Computed values

When LiBSiO4 (I-4) is measured, the volume is 9.29 Å³/atom (diffraction). Within PET-OMat-S (machine-learned potential), tetragonal LiBSiO4 (I-4) is found to have a volume per atom of 9.7 Å³ per atom.
Experimentally, unstrained LaCl3 (P63/m) has an optical gap of 6.53 eV (10 K, luminescence excitation spectrum). Within DFT (LDA), hexagonal LaCl3 (P6_3/m) (-1.5% biaxial strain parallel to (0001)) is found to have a theoretical band gap Eg of 4.43 eV.